Simulation summary

[r2SCAN] MoO3 (molybdenum trioxide) in P6_3/m: Mo 4d PDOS per atom integrated over occupied states = 3.4, mean energy of the filled molybdenum 4d states measured from the valence band edge = -3.74 eV, O 2p PDOS per atom integrated over occupied states = 4.6, mean energy of the filled oxygen 2p states measured from the valence band edge = -2.23 eV
[r²SCAN+rVV10 shifted to the HSE06 gap] Tl2TiI2Br4 in I4/mmm: static refractive index n(0) = 2.42, ε_inf = 5.88, refractive index n (λ = 589 nm) = 2.86, birefringence Δn at long wavelengths = 0.072, birefringence (λ = 589 nm) = 0.140, energy at which direct absorption first reaches 1 per micrometre = 2.22 eV
[r2SCAN] langasite-type La3Ga5ZrO14: La 5d PDOS per atom integrated over occupied states = 1.1, mean energy of the filled lanthanum 5d states measured from the valence band edge = -2.08 eV, La 4f PDOS per atom integrated over occupied states = 0.2, mean energy of the filled lanthanum 4f states measured from the valence band edge = -1.28 eV, Ga 4s PDOS per atom integrated over occupied states = 0.5, mean energy of the filled gallium 4s states measured from the valence band edge = -4.96 eV
[r2SCAN] K2Pt(CN)4 (potassium tetracyanoplatinate(II)) in Pccn: average volume per atom = 20 Å³ per atom [lab value: volume 19.88 Å³/atom (diffraction)]
[r2SCAN] LaCuAl6 in P4/mmm: elastic constant C11 = 122 GPa, elastic constant C12 = 48.8 GPa, elastic constant C13 = 63.1 GPa, elastic constant C33 = 154 GPa, elastic constant C44 = 60.9 GPa, elastic constant C66 = 49.0 GPa
[r2SCAN] Zr3Al4C6 in R-3m: shortest Al–C distance = 1.94 Å, shortest Zr–C distance = 2.35 Å
[r2SCAN] La2Ir3AuSn4 in P-4m2: average volume of lanthanum atoms by Bader partitioning = 22.6 Å^3, average volume of iridium atoms by Bader partitioning = 26.0 Å^3, average volume of gold atoms by Bader partitioning = 23.8 Å^3, average volume of tin atoms by Bader partitioning = 19.6 Å^3
[r²SCAN+U] Ba2ThMoO6 in I4/m: Mo spin moment magnitude (with SOC) = 1.10 Bohr magnetons